[PBEsol] Mn2CoPt2Ni in P4mm (remark: not the ground state): density of states within about 0.2 eV of the Fermi energy = 1.144 states/eV per atom, spin polarization near the Fermi level = -45.59 %, shear modulus (VRH average) = 79.83 GPa, E_VRH = 210.7 GPa, stiffness matrix element C11 = 318.4 GPa, stiffness matrix element C12 = 81.68 GPa
[GFN1-xTB (tight binding)] ε-dititanium nitride: average volume per atom = 12.3 A^3/atom; vs experiment: volume = 12.37 Å³/atom (diffraction)
[AM05] body-centered cubic silver, at 7.5 gigapascals: density of states within about 0.2 eV of the Fermi energy = 0.265 states/eV per atom, ⟨vF⟩ = 14.22 10⁵ m/s
[SG4] La2Al2Pb3Ge in P3m1, +0.8% uniaxial strain along [11-20]: density of states within about 0.2 eV of the Fermi energy = 0.544 states/eV per atom
[MS2] cubic MoMnFeZn in #216, (001) biaxial strain, ε = -1.5% (remark: doubtful): magnetic moment per atom = 1.23 μB/atom
[r²SCAN+D3(BJ)] Sb2STe2 in P2/m, +1% uniaxial strain along [010]: strong-absorption edge at α = 10 × 10⁴ cm⁻¹ = 0.945 eV, reflectivity R(λ = 589 nm) = 62.18 %, RI at 589 nm = 5.148, extinction coefficient at 589 nm = 4.080, RI at 193 nm = 0.971, extinction coefficient at 193 nm = 1.521
[MACE-MPA-0 (machine-learned potential)] KLaSn2O6 in P4/mmm, +1.2% uniaxial strain along [100]: average volume per atom = 13.9 A^3/atom
[PBEsol] rhombohedral Pb3Nb2O8 in #166, lattice parameters set to Ba3Nb2O8 values: CBM effective mass = 1.62 m0